Crystal  Symmetry  System  experimental value  Theory  Remark  Result
ilmenite-type ZnSnO3  R-3  -  -  PBEsol  -  ΔH_f -1.70 eV per atom
SnSi3C2Ge2  #156  -  -  PET-OMat-S (machine-learned potential)  without LO-TO splitting  maximum zone-center phonon frequency (no LO-TO splitting) 720 cm^-1
ilmenite-type lithium niobate  -  -  LiNbO3 (R3c): shear modulus = 68 GPa, Young's modulus = 170 GPa  CHGNet 0.3.0 (machine-learned potential)  -  G_VRH 17.06 GPa; aggregate Young's modulus Y (VRH) 47.10 GPa; elastic stiffness constant C11 144.2 GPa; elastic stiffness constant C12 76.57 GPa; elastic stiffness constant C13 25.05 GPa; elastic stiffness constant C33 88.05 GPa
cubic diamond (carbon)  -  (1 1 0) surface, hydrogen-terminated film, 16.4 Å thick  bulk C (diamond, Fd-3m): smallest direct gap = 7.12 eV (single crystal, 133 K, reflectance)  PBE0@PBE  -  theoretical smallest valence-to-conduction band gap at the same k-point 3.338 eV
TaFe2  #227  neutral missing iron atom (v_Fe), supercell of 24 atoms, under iron-rich conditions  -  PET-OMat-S (machine-learned potential)  -  E_form 2.04 eV
TiRuGe2O8  #44  -  -  PBE  -  average distance from Ge to its 6 nearest neighbors 1.932 Å
ordered W0.75Mo0.25S2  #25  phosphorus atom occupying a sulfur lattice site (P_S) (site 2 of 4), 1 in every 16 substituted  -  PBE+D3(BJ)  -  lattice parameter a 3.164 Å; b lattice parameter 11.93 Å; cell length c 5.480 Å; average distance from the dopant site to its 3 nearest neighbors 2.417 Å; atomic volume change ΔΩ/Ω_0 -0.870 %
Ga2Al2AsP3  #42  -  -  GFN1-xTB (tight binding)  -  isotropic aggregate V_S 3.207 km s⁻¹; Debye temperature from elastic wave velocities 378.7 K
hexagonal diamond Si  P63/mmc  (0001) surface, 15.8 Å film, hydrogen-capped  -  PBEsol  -  electron affinity (EA) 3.95 eV
cobalt tantalate  #12  -  CoTa2O6 (P42/mnm): volume = 11.43 Å³/atom (diffraction)  MACE-MPA-0 (machine-learned potential)  -  volume 12.7 A^3/atom
Ag4SeSO8  #22  -  -  B3LYP  doubtful: it includes the strain energy of another functional's geometry  ΔE_mix vs. Fddd Ag2SO4 and Fddd Ag2SeO4 2.215 meV/atom
lanthanum copper oxysulfide  #129  -  -  PBEsol  -  ΔH_f -2.14 eV per atom
ZrSSe  #156  nanosheet, 3-layer slab  -  LDA  doubtful  ionisation energy 5.87 eV
LaCuSbO  #129  -  -  r²SCAN  doubtful: it includes the strain energy of another functional's geometry  ΔH_f -1.87 eV per atom
Cd5S2SeTe2  #160  -  -  PBEsol  -  volume 29.1 A^3/atom
ordered MgS0.5Se0.5  #156  bismuth atom occupying a sulfur lattice site (Bi_S) (site 1 of 2), 1 in every 8 substituted  -  HSEsol  -  theoretical maximum gap around the Fermi energy 1.456 eV; theoretical HOMO-LUMO gap 0.000 eV; total spin magnetic moment of the cell 1 μB; maximum local spin moment 0.380 μB
ordered Sn0.5Si0.5C  #160  -  -  PBE  -  lattice parameter a 3.348 Å; cell length c 16.51 Å; calculated density 5.309 g/cm3; ⟨d_NN⟩ 1.961 Å; average distance from C to its 4 nearest neighbors 2.058 Å
Cd5S2Se2Te  #119  (1 0 0) surface, 6.5 Å thick  -  PBE  doubtful: it includes the strain energy of another functional's geometry  specific surface energy 0.33 J m-2
Hf2PtNiGe2  #115  -  -  PBE  -  theoretical maximum gap around the Fermi energy 0.247 eV; theoretical HOMO-LUMO gap 0.247 eV
InAlAsBi  R3m  (11-20) surface, 20.1 Å film  -  PET-OMAD-S (machine-learned potential)  -  specific surface energy 0.44 J m-2
Na2TaNbO6  R3  neutral Ta interstitial, 40-atom cell, from the pure elements  -  r²SCAN  -  E_form 3.12 eV
vanadium(III) oxychloride  #59  selenium atom occupying a chlorine lattice site (Se_Cl), doped with 12.5% selenium and biaxially strained by +1.5% in the (001) plane  -  r2SCAN+D3(BJ)  -  total spin magnetic moment of the cell 15 μB; maximum local spin moment 1.584 μB
SnGeO4  I41/a  In substituting for Ge, 25% In  -  PBE  doubtful  total spin magnetic moment of the cell 1 μB
B3P2Sb  #156  neutral missing phosphorus atom (v_P) (site 1 of 2), supercell size: 24 atoms  -  HSE06@PBE  -  theoretical maximum gap around the Fermi energy 0.931 eV; theoretical HOMO-LUMO gap 0.931 eV; total spin magnetic moment of the cell 1 μB; maximum local spin moment 0.127 μB
Li16TaNbP8O  R3  neutral Li vacancy (site 3 of 8), 27-atom cell  -  PBEsol  doubtful  total spin magnetic moment of the cell 0.327 μB; maximum local spin moment 0.020 μB
BaSrZr2O6  #44  chlorine atom occupying an oxygen lattice site (Cl_O) (site 2 of 3), x_Cl = 16.7%  -  LDA  -  theoretical maximum gap around the Fermi energy 3.013 eV; theoretical HOMO-LUMO gap 0.000 eV
calcium telluride  -  (110)-oriented film, around 9 angstroms thick, outermost calcium swapped out for cadmium  -  PBEsol  -  ionisation energy 5.37 eV
HfVB4  #71  -  -  PBEsol  doubtful: it includes the strain energy of another functional's geometry  ΔE_mix vs. P6/mmm HfB2 and P6/mmm VB2 77.94 meV/atom
In2GaSc2AlN6  Cm  -  -  PET-OMAD-S (machine-learned potential)  -  volume 13.4 A^3/atom
PtNiGeSi  #11  (0 1 0) surface, 5.3 Å thick  -  LDA  doubtful: the cell's symmetry or starting geometry may have kept it from a lower structure  WF 4.87 eV
NbTi  #65  (1 0 0) surface, 9.7 Å thick  -  rev-vdW-DF2  doubtful: it includes the strain energy of another functional's geometry  specific surface energy 2.17 J m-2
ordered Ge0.75Si0.25  #187  gallium atom occupying a silicon lattice site (Ga_Si), 1 in every 8 substituted  -  PET-OMAD-S (machine-learned potential)  -  substitution energy 0.03 eV